Within rVV10, 1:2 ordered perovskite barium magnesium niobate (-3.6% [0001] uniaxial strain) is found to have a calculated bandgap energy of 2.73 eV.
BP (boron phosphide) in F-43m (cell parameters taken from BAs) was studied in r2SCAN+D3(BJ)-ATM, where its low-frequency dielectric constant equals 8.9. Experiment gives unstrained BP (F-43m) a static permittivity of 11.
antiperovskite tetracobalt nitride (cell parameters taken from Mn4N) was studied in GGA-PBEsol, where its magnetization M equals 1.24 μB/atom.
Within GFN1-xTB (tight binding), ZrPt3S6Se2 in P3m1 (remark: doubtful: it relaxed to a cell whose proportions differ from the given one's by over 8%) is found to have a V/N of 18.0 A^3/atom.
Within GGA-PBEsol, HfSnS4 in Cmmm is found to have a density of states within about 0.2 eV of the Fermi energy of 0.075 states/eV per atom.
Sr2ZnP2 in Ibam was studied in HSE, where its calculated lowest direct band-gap energy E_dir equals 1.748 eV.
Within WC, NiSnSb2 in R3m is found to have a density of states within about 0.2 eV of the Fermi energy of 0.615 states/eV per atom and an average Fermi velocity of 5.791 10⁵ m/s.
TiNiSi in F-43m (cell parameters taken from VNiSi) was studied in GGA-PBE, where its maximum site-projected spin moment equals 0.000 μ_B.
Within GGA-PBE, ordered Ga0.6In0.4Sb in R3m is found to have a calculated bandgap energy of 0.00 eV. Experiment gives Ga0.6In0.4Sb (alloy, F-43m) a band gap of 0.4 eV (polycrystal, 300 K, electrical and optical).
Within Stillinger-Weber (force field), HgZnSSe in R3m (at 1 GPa) is found to have a V/N of 23.4 A^3/atom.
Within PET-OMat-S (machine-learned potential), AgIn in P4/mmm (under biaxial strain of +1% in the (100) plane) is found to have an E_strain of 0.438 meV per atom and an avg. in-plane stress (+ = tension) of 0.324 GPa.
Ba2ZrMoO6 in Fm-3m (-3.6% uniaxial strain along [111]) was studied in GGA-PBEsol, where its magnetization M equals 0.05 μB/atom.
SrAl2TiO6 in I-42m was studied in RPBE, where its E_f equals -2.60 eV/atom.
CdZn4S5 in R3m was studied in DFT-LDA, where its calculated lowest direct band-gap energy E_dir equals 1.391 eV. Experiment gives CdZn4S5 (alloy, F-43m) a band gap of 3.25 eV (film, 190 nm, optical absorption).
LuScSi2O7 in C2 (under biaxial strain of -1.6% in the (010) plane) was studied in GGA-PBEsol, where its calculated bandgap energy equals 4.76 eV.
ordered InGa0.5Al0.5O3 in R3 (under biaxial strain of +1.6% in the (0001) plane) was studied in GGA-PBE, where its V/N equals 11.2 A^3/atom.